Calculated properties

## InK4I3Br2 [C2/m]
r2SCAN meta-GGA results
volume: 41 Å³ per atom

## RhLaP [I4_1md]
MACE-MPA-0 (machine-learned potential) results
volume: 20 Å³ per atom

## BaS3 [Aea2]
SOGGA results
volume: 27 Å³ per atom
experiment: BaS3 (P21212): volume 24.16 Å³/atom (diffraction)

## GeSi3 [P-4m2], +1.6% uniaxial strain along [100]
DFT (PBEsol) results
volume: 21 Å³ per atom